Calculated properties

We ran B1WC on Au_Cu in delafossite ScCuO₂ [R-3m] (12.5% Au) and found that its theoretical widest gap near the Fermi level is 3.440 eV and its theoretical gap between filled and empty levels is 3.440 eV. As measured, undoped ScCuO2 (3-layer polytype, R-3m) has an optical gap of 3.88 eV (powder, UV-vis absorption spectra). When Bi_In in rhombohedral In₂O₃ (1 in 16) is calculated with HSE06, the theoretical widest gap near the Fermi level is 1.960 eV and the theoretical gap between filled and empty levels is 1.960 eV. Experimentally, undoped In2O3 (corundum type, R-3c) has a band gap of 3.0 eV (approximate). When Sb_Se (site 2 of 2) in ordered PbSe₀.₅Te₀.₅ [P2/m] (1 in 6) is calculated with HSE06 (remark: doubtful: the cells may differ in a second way, such as a distortion that only some of them made, so their differences needn't come from the stated change), the theoretical widest gap near the Fermi level is 0.788 eV. As measured, undoped PbSe0.5Te0.5 (alloy, Fm-3m) has a band gap of 0.3 eV (300 K, optical gap). When a neutral V vacancy (8-fold site) in V3O7 [Pmmn] (40-atom cell) is calculated with HSE06+D3(BJ), the theoretical widest gap near the Fermi level is 2.920 eV, the theoretical gap between filled and empty levels is 2.920 eV, the net spin moment of the cell is 1 μB and the largest spin moment on one atom is 0.835 μB. When Fe substituting for Mn in BaMnF4 [Cmc21] (1 in 4) is calculated with HISS (remark: not the ground state), the theoretical widest gap near the Fermi level is 5.019 eV, the theoretical gap between filled and empty levels is 5.019 eV, the net spin moment of the cell is 19 μB and the largest spin moment on one atom is 4.441 μB. We ran HSE06 on neutral Te_Cu (site 1 of 3) in Cu₆TaVTe₈ [P-4m2] (32-atom cell) (remark: doubtful: the moment doesn't fit the electron count, so bands are partly filled on this k-mesh) and found that its theoretical widest gap near the Fermi level is 0.453 eV, its theoretical gap between filled and empty levels is 0.000 eV, its net spin moment of the cell is 1.501 μB and its largest spin moment on one atom is 1.534 μB. When neutral Vac_S (site 3 of 3) in Gd₃CoAlS₇ [P6₃] (24-atom cell) is calculated with HISS, the theoretical widest gap near the Fermi level is 1.619 eV, the theoretical gap between filled and empty levels is 1.619 eV, the net spin moment of the cell is 46 μB and the largest spin moment on one atom is 7.018 μB. We ran r²SCAN+D3(BJ) on neutral Vac_Y (site 4 of 4) in yttrium aluminium monoclinic (Y₄Al₂O₉) (60-atom cell) and found that its theoretical widest gap near the Fermi level is 3.965 eV and its theoretical gap between filled and empty levels is 0.368 eV. When a neutral Te vacancy (site 2 of 4) in a sheet of Sb6SeTe8 (30-atom cell) is calculated with HSE12, the theoretical widest gap near the Fermi level is 1.104 eV and the theoretical gap between filled and empty levels is 1.104 eV. We ran HSE12 on Ta_V (4-fold site) in Sc₂VO₅ [I-4] (1 in 5) (remark: doubtful) and found that its theoretical widest gap near the Fermi level is 2.324 eV. We ran r2SCAN on La₆IrO₁₂ [R-3] and found that its theoretical widest gap near the Fermi level is 2.502 eV and its theoretical gap between filled and empty levels is 1.120 eV. When Cl_S (site 2 of 5) in ordered Mg₀.₂Cd₀.₈S [Cm] (1 in 15) is calculated with BLYP, the theoretical widest gap near the Fermi level is 1.031 eV and the theoretical gap between filled and empty levels is 0.000 eV. When As_Se in Bi₂S₂Se [Immm] (20% As) is calculated with PBEsol+D3(BJ) (remark: doubtful: the cells may differ in a second way, such as a distortion that only some of them made, so their differences needn't come from the stated change), the theoretical widest gap near the Fermi level is 0.387 eV and the theoretical gap between filled and empty levels is 0.282 eV. We ran HSE06 on Hf substituting for Nb (6-fold site) in LuAlNb2O8 [P1] (1 in 6) and found that its theoretical widest gap near the Fermi level is 2.729 eV, its theoretical gap between filled and empty levels is 2.729 eV, its net spin moment of the cell is 1 μB and its largest spin moment on one atom is 0.756 μB. We ran PBEsol+SOC on Al2Se2Te [I41md] and found that its theoretical widest gap near the Fermi level is 2.321 eV and its theoretical gap between filled and empty levels is 2.321 eV. We ran HSE06 on Ti_Sc (site 1 of 3) in Sc₃GaAl₄N₈ [Cm] (1 in 6) and found that its theoretical widest gap near the Fermi level is 2.697 eV, its theoretical gap between filled and empty levels is 1.630 eV, its net spin moment of the cell is 1 μB and its largest spin moment on one atom is 0.709 μB.